Calculations on AlB2-type ZrB2 with r²SCAN+rVV10 yield an orientation-averaged shear modulus G of 241 GPa, a Young's modulus of a randomly oriented polycrystal of 544 GPa, an orientation-averaged Poisson's ratio of 0.131, a stiffness matrix element C11 of 583 GPa, a stiffness matrix element C12 of 55.2 GPa and a stiffness matrix element C13 of 124 GPa. Experimentally, it has a shear modulus of 225 GPa (ceramic), a Young's modulus of 503 GPa (hexagonal), a Poisson's ratio of 0.144 (298 K), a C11 of 568 GPa (hexagonal), a C12 of 56.9 GPa (single crystal, 300 K) and a C13 of 120.5 GPa (single crystal, 300 K).
With SCAN, we obtain for BaV2O6·H2O [P212121] an orientation-averaged shear modulus G of 18.0 GPa, a Young's modulus of a randomly oriented polycrystal of 46.0 GPa, an orientation-averaged Poisson's ratio of 0.279, a stiffness matrix element C11 of 65.4 GPa, a stiffness matrix element C12 of 31.3 GPa and a stiffness matrix element C13 of 25.1 GPa.